Simulation summary

At the optB88-vdW level, the neutral H_i defect in WGe2 (I4/mmm) (48-atom cell) shows an electronic DOS in a window of about ±0.4 eV centered on the Fermi energy of 0.266 states/eV per atom.
According to DFT-PBE, the (10-10) surface of Sn3SeTe2 (P-3m1) (7.6 Å film) has a calculated E_g of 0.37 eV.
At the PBE+D3(BJ) level, WMoS3Se (P3m1) shows a cell parameter a of 3.180 Å and a c of 12.27 Å.
According to PBE+D3(BJ), the (001) surface of ordered Sn0.25Ge0.75 (C2/m) (21.5 Å film, hydrogen-capped) (remark: doubtful) has an electronic DOS in a window of about ±0.2 eV centered on the Fermi energy of 0.039 states/eV per atom.
At the DFT (LDA) level, the neutral Vac_Cl defect (site 1 of 2) in ordered RuCl1.5Br1.5 (Amm2) (32-atom cell, from the pure elements) (remark: doubtful: it includes the strain energy of another functional's geometry) shows a defect formation enthalpy ΔH_f of 3.05 eV.
At the WC level, the (001) surface of rock-salt HfC (Fm-3m) (9.3 Å film) shows a work function of 4.04 eV. As measured, HfC (Fm-3m) has a work function of 4.63 eV.
According to PBE+D3, Si6ON7 (P1) (middle pair) (remark: doubtful: it includes the strain energy of another functional's geometry) has a defect pairing energy (negative when pairing is favourable) of -1.115 eV.
At the PBE0+D3(BJ)-ATM level, the (11-20) surface of ordered InP0.8As0.2 (R3m) (8.5 Å film) shows an EA of 3.52 eV.
At the DFT-PBE level, the Cd_Ge defect in Ni2Ge (P63/mmc) (25% Cd) shows an electronic DOS in a window of about ±0.4 eV centered on the Fermi energy of 0.658 states/eV per atom.
According to DFT-PBEsol, the (010) surface of WRuO4 (Cmmm) (6.8 Å film) has an electronic DOS in a window of about ±0.2 eV centered on the Fermi energy of 0.541 states/eV per atom.
According to r2SCAN+D3(BJ), the neutral Vac_P defect in Ga4PN3 (P-43m) (64-atom cell, from the pure elements) has a defect formation enthalpy ΔH_f of 1.97 eV.
At the PET-OMat-S (machine-learned potential) level, the Mg_Sc defect in NaScO2 (I41/amd) (1 in 8) shows an energy of substitution of 3.63 eV.
According to DFT-PBE, the (001) surface of C54-TiSi2 (10.6 Å film) has a work function of 3.71 eV. In experiments on TiSi2 (Fddd), the work function is 4 eV (approximate mid-value of reported values).
According to PET-OMAD-S (machine-learned potential), Na3PSe4 (P-421c) has an atomic volume of 23.7 Å^3/atom.
According to DFT-PBEsol, the (001) surface of beta-TaNO (10.3 Å film) has an ionization potential (IP) of 6.98 eV.
At the PET-OMAD-S (machine-learned potential) level, RuCuAl2 (P4/mmm) shows an atomic volume of 13.0 Å^3/atom.